crystal; space group; system; functional; remark; volume [A^3/atom]; experiment
V2CTe; P63/mmc; -; PET-MAD-S 1.6 (machine-learned potential); -; 14.0; -
SrSnO3; Imma; -; PBEsol+D3(BJ); -; 13.3; SrSnO3 (Pnma): volume = 13.13 Å³/atom (diffraction)
Cu3ZnTe4; P-43m; -; r²SCAN+rVV10; -; 23.4; -
ordered Mg0.6Cd0.4S; R3m; -; rev-vdW-DF2; -; 20.7; -
Hf2TaMoGe2; Pmc21; -; DFT (PBEsol); -; 17.2; -
W5Al; C2/m; -; r2SCAN meta-GGA; -; 15.7; -
AgSnAs; C2; -; r2SCAN meta-GGA; -; 25.2; -
Ca2Al3Ga5; Amm2; +3% biaxial strain in the (010) plane; PET-OMat-S (machine-learned potential); -; 21.9; -
Al2PSb; Ama2; -; SevenNet-0 (machine-learned potential); -; 24.8; -
ZrPdNi2Si4; Pm; -; SevenNet-l3i5 (machine-learned potential); -; 14.1; -
Pb4Cd2Se3Te3; Cm; at 1.5 gigapascals; r2SCAN meta-GGA; -; 29.0; -
C6H3F3; C2/c; at 3 GPa; r²SCAN+D3(BJ)-ATM; -; 9.2; C6H3F3 (C2/c) at ambient pressure: volume = 11.65 Å³/atom (233 K, diffraction)
Bi2S2Te; R3m; -; optB88-vdW; -; 29.6; -
CaNi2Pd2In6; Amm2; -; DFT (PBEsol); -; 19.3; -
NbW2Mo4; C2/m; under uniaxial strain of +1.6% in the [001] direction; PET-MAD-S 1.6 (machine-learned potential); -; 16.2; -
Mn4FePtNi4; P4mm; (001) plane strained biaxially by +1.6%; PET-OMat-S (machine-learned potential); doubtful: it relaxed to a cell whose proportions differ from the given one's by over 8%; 12.7; -